ScTaB$_4$ [Pmmm, no. 47], P$_{\mathrm{B}}$ (site 1 of 2), with 6.25% phosphorus by GGA-PBE -> density of states within about 0.4 eV of the Fermi energy 0.197 states/eV per atom
ordered GaP$_{0.5}$As$_{0.5}$ [Pm, no. 6], neutral V$_{\mathrm{Ga}}$ (site 6 of 6), 24-site supercell, all Δμ = 0 relative to the elemental phases by GGA-PBEsol (remark: doubtful) -> ΔE$_f$ 3.74 eV
ScInO$_3$(11-20) surface [R3c, no. 161], 5.4 Å thick by r²SCAN -> ionisation energy 6.73 eV
Li$_3$BS$_3$ (lithium orthothioborate) [Pnma, no. 62], neutral V$_{\mathrm{Li}}$ (site 2 of 2), 28-site supercell, all Δμ = 0 relative to the elemental phases by GGA-PBEsol -> ΔE$_f$ 3.45 eV
NbAs2 [I4/mmm] by GGA-PBEsol -> density of states within about 0.2 eV of the Fermi energy 0.465 states/eV per atom, Fermi velocity averaged over the Fermi surface 8.114 10⁵ m/s
Li$_5$NCl$_2$(11-20) surface [R-3m, no. 166], 7.2 Å thick by r²SCAN -> average distance from each atom to its closest neighbor 2.091 angstrom, distance between the top and bottom atomic planes of the slab 5.673 angstrom, shortest nearest-neighbor distance 1.869 angstrom
ordered Ta$_{0.5}$Nb$_{0.5}$Ru(110) surface [P4/mmm, no. 123], 10.7 Å thick by GGA-PBEsol -> E$_{vac}$ − E$_F$ 4.63 eV
PbBr$_2$ (lead bromide) [P6$_3$mc, no. 186], isolated sheet, 1L by rVV10 -> calculated E$_g$ 2.68 eV; vs observed: bulk PbBr2 (Pnma): band gap = 4.1 eV (8 K, two-photon excitation spectroscopy)